Simulation summary

According to HSE06, CuNaTe2Zn (I-4m2, tetragonal) has a calculated least direct gap of 1.60 eV. According to HSEsol, Br4ILaRb2 (R-3m, rhombohedral) has a volume of 39 Å³ per atom. According to r²SCAN+rVV10 with independent particles and HSE06's gap, at 589 nm, cesium tetraiodocadmate (Cs2CdI4) (C2221, orthorhombic) (gap: HSE06, wavelength: 589, thickness: 500) has a refractive index at 589 nm, if that lies below the direct gap of 1.91 and a birefringence at 589 nm, if that lies below the direct gap of 0.015. At the r²SCAN+U level, F12Ni3Sr2 (R-3, rhombohedral) shows a density of 4.33 g/cm³ and an energy above competing phases of 15 meV/atom. According to r2SCAN, LaRhSb (Pnma, orthorhombic) has a volume of 24 Å³ per atom. Experiment gives LiZnPS4 (I-4) an optical gap of 3.38 eV (at an unstated temperature). According to DD-RSH-CAM with spin-orbit coupling, lithium zinc thiophosphate (LiZnPS4) (I-4, tetragonal) has a calculated band gap of 4.6 eV. At the r2SCAN level, FeLu3O6 (Amm2, orthorhombic) shows a largest atomic moment of 3.62 μB, a magnetisation of 0.00 T and a lead of parallel spins over the best other order of -117 meV per magnetic atom. According to HSE06, K3Se4Ta (I-43m, cubic) has a calculated least direct gap of 2.84 eV. According to HSE06, CoK3O4 (Pmmm, orthorhombic) has a largest atomic moment of 2.32 μB and a magnetisation of 0.14 T. According to PBE0, Be2F7Sc (Pa-3, cubic) has a calculated band gap of 10.3 eV. According to r2SCAN, BaMg (Pm-3m, cubic) has a volume of 42 Å³ per atom. According to r2SCAN, NaLiBe2As2 (P-3m1) has a net magnetic moment of 0.0 μB per atom. At the r2SCAN level, Ta3Os (P4/mmm) shows a shear modulus of 114 GPa and a Young's modulus of 298 GPa. At the r2SCAN level, InTe4TlZr2 (P-3m1, trigonal) shows a net magnetic moment of 0.0 μB per atom. According to PBE, Ge6LuMn6 (P6/mmm, hexagonal) has a density of 8.35 g/cm³, an energy above competing phases of -62 meV/atom, a cohesive energy of 4.14 eV/atom and a states at Fermi level of 0.29 per eV per atom. At the PBEsol level, BaGa2Se6Sn (P1, triclinic) shows a formation energy of -0.8 eV per atom. According to PBE, Ge2Li15Mg2 (R-3m, rhombohedral) has a density of 1.48 g/cm³, an energy above competing phases of 21 meV/atom, a cohesive energy of 1.98 eV/atom and a states at Fermi level of 0.39 per eV per atom. Experiment gives Cu2GeTe3 (phase not stated) a formation enthalpy of -92 kJ/mol (298 K, EMF). According to HSE06, copper germanium telluride (Cu2GeTe3) (Imm2, orthorhombic) has a formation energy of -0.2 eV per atom. At the r²SCAN+rVV10 level, LiZnP (F-43m) shows a shear modulus of 58 GPa and a Young's modulus of 138 GPa. According to PBE, GeTa8Te (P4/nmm, tetragonal) has a formation energy of -0.1 eV per atom. At the r2SCAN level, cesium hexafluoroantimonate (CsSbF6) (R-3, rhombohedral) shows a formation energy of -2.8 eV per atom. According to r2SCAN, MnNiO6Te (P42nm, tetragonal) (remark: the magnetic order is undecided) has a net magnetic moment of 0.6 μB per atom. According to r²SCAN+U, Li3Mn3O8Rb2 (F222, orthorhombic) (remark: the magnetic order is undecided) has a largest atomic moment of 3.01 μB, a magnetisation of 0.08 T and a lead of parallel spins over the best other order of -145.3 meV per magnetic atom. According to PBE, Ta2NbSi (I-4) has a net magnetic moment of 0.0 μB per atom.